Formula; Space group; Case; Theory; Remark; Result; experimental value
LaYB6C6; R3m, #160; -1% biaxial strain parallel to (0001); GGA-PBEsol; -; "near-Fermi-level density of states (DOS, window half-width ≈ 0.4 eV) 0.199 states/eV per atom; strain-induced change in total energy 0.952 meV atom⁻¹; mean in-plane stress (negative in compression) -1.523 GPa"; -
Mg2AsCl; P3m1, #156; -1.2% biaxial strain parallel to (0001); GGA-PBEsol; -; volume per atom 22.5 Å^3/atom; -
zincblende zinc sulfide; -; -; PBEsol+D3(BJ); -; calculated energy gap 2.19 eV; band gap = 3.6 eV (β, 0 K)
Sr2TiRuO6; P4/mmm; +0.75% biaxial strain in the (001) plane; PET-OMAD-S (machine-learned potential); -; volume per atom 11.9 Å^3/atom; -
SnPb3Ge4; P-43m, #215; -; PBE+rVV10L; -; near-Fermi-level density of states (DOS, window half-width ≈ 0.2 eV) 0.159 states/eV per atom; -
TaTe2; -; sheet; GGA-PBEsol; -; workfunction 4.51 eV; -
FeNi2O3; P-3m1, #164; -; SevenNet-l3i5 (machine-learned potential); not the ground state; volume per atom 9.8 Å^3/atom; -
sodium hexafluorophosphate; Fm-3m, #225; -; GGA-PBEsol; -; volume per atom 15.1 Å^3/atom; volume = 13.79 Å³/atom (diffraction)
TbMn2Ir2B4; P42; -; GGA-PBE; -; volume per atom 11.7 Å^3/atom; -
Hg2BrI; I4mm; +2% biaxial strain in the (110) plane; PBE0@PBE; doubtful: the k-points may have missed a band edge, or a crossing of bands; calculated smallest valence-to-conduction band gap at the same k-point 3.724 eV; -
YFe7Co3; R-3c; -; GGA-PBE; -; total magnetic moment per atom 2.01 Bohr magnetons per atom; -
HfSnO4; Cmmm; -; GGA-PBE; without LO-TO splitting; highest phonon wavenumber at q = 0 (without LO–TO splitting) 738 1/cm; -
TiMoC2; P4/mmm, #123; -; r²SCAN; -; "second-order elastic constant C13 127.2 GPa; second-order elastic constant C33 696.2 GPa; second-order elastic constant C44 195.4 GPa; Poisson's ratio (Voigt–Reuss–Hill average) 0.213; longitudinal wave speed cL in a polycrystal 9.406 km s⁻¹; transverse acoustic velocity vT in polycrystalline form 5.681 km s⁻¹"; -
SnSi3; P3m1, #156; -; GFN1-xTB (tight binding); -; volume per atom 24.2 Å^3/atom; -
lithium hydroxide; P21/m, #11; -; PBE+D3(BJ); without LO-TO splitting; highest phonon wavenumber at q = 0 (without LO–TO splitting) 3706 1/cm; LiOH (P4/nmm): highest zone-centre phonon = 3678 cm⁻¹ (powder, infrared absorption)
TaMoCo2; Cmmm, #65; -; AM05; -; volume per atom 13.0 Å^3/atom; -